DFT results

crystal; space group; case; functional; result; experiment
La5Pd2Al; No. 69; -; r2SCAN; "a 11.61 Å; b-axis length 11.61 Å; lattice parameter c 13.78 Å"; -
In2ZrCl6; No. 12; -; PBEsol; "a 12.11 Å; b-axis length 7.019 Å; lattice parameter c 5.821 Å; D_calc 3.581 g/cm³; mean NN distance 2.602 Å; β angle of the conventional unit cell 91.39 °"; -
CuHgSeBr; No. 51; silver dopant on a mercury site (Ag_{Hg}) (site 2 of 2), substitution level 1/8; r2SCAN; "a 10.52 Å; b-axis length 4.148 Å; lattice parameter c 9.594 Å; doped-site bond distance d_avg, averaged over the 2 nearest neighbours 2.525 Å; relative variation of the volume per atom 0.038 %"; -
CuIn2Sn2; No. 15; -; PBEsol; "a 6.402 Å; b-axis length 11.50 Å; lattice parameter c 6.218 Å"; -
MgRu2Ge2; No. 139; osmium dopant on a ruthenium site (Os_{Ru}), substitution level 1/10; r2SCAN; "a 4.213 Å; lattice parameter c 9.553 Å; doped-site bond distance d_avg, averaged over the 4 nearest neighbours 2.422 Å; relative variation of the volume per atom 0.120 %"; -
Ti2FeIr; Fm-3m; -; PBEsol; a 6.032 Å; -
Sc7Co2S2; No. 44; -; r2SCAN; "a 3.524 Å; b-axis length 13.64 Å; lattice parameter c 8.433 Å; D_calc 4.070 g/cm³; mean NN distance 2.617 Å; separation of the closest pair of atoms 2.512 Å"; -
wurtzite CdS; P63mc; Re substituting for Cd, 1 in 18; r2SCAN; "a 4.154 Å; lattice parameter c 6.751 Å; doped-site bond distance d_avg, averaged over the 4 nearest neighbours 2.291 Å; relative variation of the volume per atom -0.683 %"; -
fergusonite YTaO4; No. 15; cerium dopant on an yttrium site (Ce_{Y}), substitution level 1/4; PBEsol; "a 6.962 Å; b-axis length 10.98 Å; lattice parameter c 5.061 Å; doped-site bond distance d_avg, averaged over the 8 nearest neighbours 2.412 Å; relative variation of the volume per atom 2.016 %"; -
Zn3S2Te; No. 160; -; r2SCAN; "a 3.986 Å; lattice parameter c 29.40 Å"; -
ScInS3; -; zirconium dopant on a scandium site (Zr_{Sc}) in a sheet, substitution level 1/4; r2SCAN; "a 3.842 Å; b-axis length 6.569 Å; height difference Δz between the highest and lowest atoms 7.155 Å; doped-site bond distance d_avg, averaged over the 6 nearest neighbours 2.595 Å; per-atom area change ΔA/A0 0.831 %"; -
Y2Pt3AlSi4; No. 115; scandium dopant on an yttrium site (Sc_{Y}), substitution level 1/8; r2SCAN; "a 4.026 Å; lattice parameter c 10.52 Å; doped-site bond distance d_avg, averaged over the 16 nearest neighbours 3.183 Å; relative variation of the volume per atom -0.728 %"; -
InS; No. 166; -; HSE06+D3; "a 3.881 Å; lattice parameter c 24.90 Å; D_calc 4.506 g/cm³; mean NN distance 2.517 Å; avg. distance from S to its 3 NNs 2.517 Å"; InS (Pnnm): density = 5.18 g/cm³
RbAcIn2Br6; No. 146; mercury dopant on an indium site (Hg_{In}) (site 1 of 2), substitution level 1/6; r2SCAN; "a 8.302 Å; lattice parameter c 21.22 Å; doped-site bond distance d_avg, averaged over the 6 nearest neighbours 3.211 Å; relative variation of the volume per atom -1.147 %"; -
HgCoS2; R-3m; -; r2SCAN; "a 3.370 Å; lattice parameter c 22.52 Å; D_calc 7.277 g/cm³; mean NN distance 2.342 Å; avg. distance from Hg to its 2 NNs 2.636 Å"; -
KHgC3N3S3; No. 11; -; r2SCAN; "a 11.04 Å; b-axis length 4.072 Å; lattice parameter c 11.39 Å; β angle of the conventional unit cell 115.6 °"; a = 11.273, b = 4.077, c = 10.976 Å (single crystal, 293 K, single-crystal X-ray diffraction, on the paper's own axes)
Mo2GaC MAX phase; No. 194; silicon dopant on a carbon site (Si_{C}), substitution level 1/8; r2SCAN; "a 3.112 Å; lattice parameter c 13.01 Å; doped-site bond distance d_avg, averaged over the 6 nearest neighbours 2.344 Å; relative variation of the volume per atom 3.022 %"; -
SrCuSi2; P21/m; -; PBEsol; "a 4.282 Å; b-axis length 4.008 Å; lattice parameter c 8.937 Å; D_calc 4.623 g/cm³; mean NN distance 2.587 Å; avg. distance from Si to its 3 NNs 2.410 Å"; -
orthorhombic ZnSiN2; Pna21; Fe substituting for Si, 12.5% Fe; r2SCAN; "a 5.282 Å; b-axis length 6.241 Å; lattice parameter c 5.058 Å; doped-site bond distance d_avg, averaged over the 4 nearest neighbours 1.874 Å; relative variation of the volume per atom 1.413 %"; -
NbNiAl2; No. 123; -; r2SCAN; "a 2.860 Å; lattice parameter c 6.918 Å; D_calc 6.031 g/cm³; mean NN distance 2.568 Å; separation of the closest pair of atoms 2.471 Å"; -
Bi2Si3O9; No. 176; gadolinium dopant on a bismuth site (Gd_{Bi}), substitution level 1/4; PBEsol; "a 6.726 Å; lattice parameter c 9.732 Å; doped-site bond distance d_avg, averaged over the 3 nearest neighbours 2.205 Å; relative variation of the volume per atom -0.874 %"; -
Nb2WAlC2; No. 156; chromium dopant on a tungsten site (Cr_{W}) (3-fold site), substitution level 1/8; r2SCAN; "a 3.078 Å; lattice parameter c 19.01 Å; doped-site bond distance d_avg, averaged over the 3 nearest neighbours 2.006 Å; relative variation of the volume per atom -0.572 %"; -
YLuGe2O7; C2; S substituting for O (site 3 of 4), 1 in 21; HSE06; "a 7.043 Å; b-axis length 9.082 Å; lattice parameter c 4.982 Å; doped-site bond distance d_avg, averaged over the 2 nearest neighbours 2.222 Å; relative variation of the volume per atom 1.914 %"; -
Zr2FeZn; Cmmm; -; r2SCAN; "a 4.648 Å; b-axis length 4.645 Å; lattice parameter c 6.511 Å; D_calc 7.175 g/cm³; mean NN distance 2.811 Å; avg. distance from Zr to its 12 NNs 2.969 Å"; -
Ta4C5; No. 87; -; r2SCAN; "a 7.053 Å; lattice parameter c 4.375 Å; D_calc 11.96 g/cm³; mean NN distance 2.154 Å; avg. distance from Ta to its 6 NNs 2.205 Å"; -
BaMgCu2; No. 166; -; r2SCAN; "a 4.539 Å; lattice parameter c 16.71 Å"; -
Mg2CuInS4; No. 121; bismuth dopant on a sulfur site (Bi_{S}), substitution level 1/16; r2SCAN; "a 5.652 Å; lattice parameter c 11.31 Å; doped-site bond distance d_avg, averaged over the 4 nearest neighbours 2.738 Å; relative variation of the volume per atom 2.904 %"; -
Sc4SnSbTe2; No. 10; -; r2SCAN; "a 7.214 Å; b-axis length 4.161 Å; lattice parameter c 7.244 Å; β angle of the conventional unit cell 109.3 °"; -
Pd4Au5; -; (001) film, about 12 Å thick ({100} on the underlying cubic axes); PBEsol; "a 2.836 Å; b-axis length 8.478 Å; mean NN distance 2.784 Å; height difference Δz between the highest and lowest atoms 10.06 Å"; -
Hf3Zr3CN3; No. 8; -; r2SCAN; "a 5.635 Å; b-axis length 3.253 Å; lattice parameter c 15.85 Å"; -
SeO2; No. 19; nitrogen dopant on an oxygen site (N_{O}) (1-fold site), substitution level 1/16; HSE06+D3; "a 4.324 Å; b-axis length 5.099 Å; lattice parameter c 8.122 Å; mean distance between the dopant and the closest atom 1.785 Å; relative variation of the volume per atom -1.486 %"; -
LaH2Cl; C2/m; -; HSE06+D3; "a 6.902 Å; b-axis length 3.986 Å; lattice parameter c 10.37 Å; D_calc 4.214 g/cm³; mean NN distance 2.473 Å; avg. distance from Cl to its 7 NNs 2.977 Å"; -